Computed values

Bi2SrO6 in P-31m, trigonal was studied in HSE06, where its theoretical band gap equals 2.80 eV. When Bi2SrO6 (P-31m) is measured, the optical gap is 2.0 eV (diffuse reflectance).

The (111) facet of argyrodite Li6O5PBr was studied in r2SCAN (remark: may be polar), where its surface energy equals 0.91 J m⁻².

Within r2SCAN, aluminum antimonate in Cmmm, orthorhombic is found to have a ρ_calc of 5.77 g cm⁻³, an energy relative to competing phases of 8 meV per atom and a cohesive energy of 5.22 eV per atom.

The (10-11) facet of huntite (CaMg3C4O12) was studied in r2SCAN+rVV10, where its surface energy equals 0.74 J m⁻².

Co21Ge2B6 in Fm-3m was studied in PBEsol+DMFT at 600 K with a fixed double counting, paramagnetic, where its paramagnetic DMFT band gap equals 0.0 eV, its mass enhancement m*/m from DFT+DMFT equals 1.75, its DMFT Sommerfeld coefficient C_el/T per formula unit equals 231.7 mJ/(mol K²), its largest DMFT instantaneous on-site magnetic moment (z component) equals 1.60 μ_B and its DMFT long-time local moment along one axis in the paramagnetic state, maximum over sites equals 0.58 μ_B.

Within r2SCAN, VNb3O8 in Cm, monoclinic is found to have a ρ_calc of 4.74 g cm⁻³ and a cohesive energy of 6.65 eV per atom.

Ga4Ti2Sc in I4/mmm, tetragonal was studied in r2SCAN, where its volume per atom equals 16.8 Å3/atom.

Co2YGe2 in I4/mmm, tetragonal (treated as non-magnetic) was studied in r2SCAN, where its volume per atom equals 15.5 Å3/atom.

Within HSE06, Li4WO5 in I4 is found to have a theoretical band gap of 4.82 eV. As measured, Li4WO5 (P-1) has an optical gap of 4.12 eV (powder, absorption onset in UV-Vis diffuse reflectance).

Within r2SCAN, Co4Fe3Si in P4/mmm, tetragonal is found to have an incompressibility of 208 GPa.

eta-manganese(II) nitride in I4/mmm, tetragonal was studied in PBEsol+DMFT at 600 K with a fixed double counting, where its DMFT magnetic-ion character of the band-edge states (lesser of the two edge values, 0 if there is no gap or a broad band defines it) equals 0.00 %.

Within r2SCAN, PtSe in P4_2/mmc, tetragonal is found to have a formation energy of -0.38 eV per atom.

NiAs-type NiBi in P63/mmc was studied in PBEsol, where its formation energy equals -0.05 eV per atom. When it is measured, the formation enthalpy is -7.41 kJ/mol (at 298 K, by solution calorimetry).

strontium zinc oxide in Pnma, orthorhombic was studied in r2SCANh, where its theoretical band gap equals 3.67 eV. In experiments on SrZnO2 (Pnma), the band gap is 3.95 eV (nanostructure, optical absorption edge).

Na4OBr2 in I4/mmm, tetragonal was studied in r2SCAN, where its ρ_calc equals 2.98 g cm⁻³, its energy relative to competing phases equals 1 meV per atom and its cohesive energy equals 3.03 eV per atom.

Within r2SCAN+DMFT at 600 K with no U on the anions, Gd3CuO6 in P-1 (double counting: following, bands: r2scan, kelvin: 600) is found to have a DMFT magnetic-ion character of the band-edge states (lesser of the two edge values, 0 if there is no gap or a broad band defines it) of 0.00 %.

Within r2SCAN, inverse spinel magnesium indium oxide in Imma, orthorhombic is found to have an incompressibility of 156 GPa.

Within r2SCAN, SnInZr in Cmcm, orthorhombic is found to have a ρ_calc of 7.91 g cm⁻³, an energy relative to competing phases of 6 meV per atom, a cohesive energy of 4.20 eV per atom and a DOS(E_F) of 0.46 per eV per atom.

CsMnCrF6 in Imma was studied in r2SCAN+U, where its volume per atom equals 16.3 Å3/atom.

Pd3BiO6 in Cmmm, orthorhombic was studied in r2SCAN, where its modulus of rigidity (G) equals 59 GPa and its elastic modulus (E) equals 160 GPa.

Al2FeMn in P4/mmm, tetragonal (treated as non-magnetic) was studied in r2SCAN, where its volume per atom equals 11.8 Å3/atom.

The (11-1) facet of V5Ti in C2/m, monoclinic was studied in r2SCAN, where its surface energy equals 2.37 J m⁻².

Within r2SCAN, the (110) facet of D011 nickel trialuminide (treated as non-magnetic) is found to have a surface energy of 1.40 J m⁻².

Sc2GeTe4 in C2/m, monoclinic was studied in r2SCAN+rVV10 (remark: the crystal is unstable), where its ΔE_rxn for Te(s) release equals -0.23 eV per Te atom.